Computed values

tantalum (space group Im-3m)
functional: r²SCAN
atomic volume: 18.1 Å³ per atom
expt.: volume 18.06 Å³/atom (diffraction)

Re2MoO9 (rhenium molybdenum oxide) (space group Cmmm)
functional: GGA-PBE
atomic volume: 15.1 Å³ per atom

ordered Ge0.25Si0.75C (space group P3m1)
functional: GGA-PBE
atomic volume: 11.2 Å³ per atom

GeC3Si4O16 (space group C2)
functional: MACE-MPA-0 (machine-learned potential)
atomic volume: 11.9 Å³ per atom

ordered AlP0.6As0.4 (space group Imm2)
functional: r²SCAN
atomic volume: 21.4 Å³ per atom

ordered In0.125Ga0.625Al0.25P0.75Sb0.25 (space group Fmm2)
functional: r²SCAN
atomic volume: 22.9 Å³ per atom

ordered CaSe0.75S0.25 (space group Pm-3m)
functional: PET-MAD-S 1.6+D3(BJ) (machine-learned potential)
atomic volume: 25.0 Å³ per atom

ordered Hf0.5Ti0.5N (space group C2/m)
functional: LDA
atomic volume: 10.2 Å³ per atom

orthorhombic zinc monoantimonide
functional: PET-OMat-S (machine-learned potential)
atomic volume: 25.2 Å³ per atom
expt.: volume 24.41 Å³/atom (diffraction)

AuLiGa (space group F-43m)
functional: PET-MAD-S 1.6 (machine-learned potential)
atomic volume: 18.5 Å³ per atom

zinc silicon nitride (space group R3m)
functional: PET-OMAD-S+D3(BJ) (machine-learned potential)
atomic volume: 10.3 Å³ per atom

LiAsSe2 (space group C2/m)
functional: GGA-PBEsol
atomic volume: 20.5 Å³ per atom
expt.: LiAsSe2 (Cc): volume 21.74 Å³/atom (100 K, diffraction)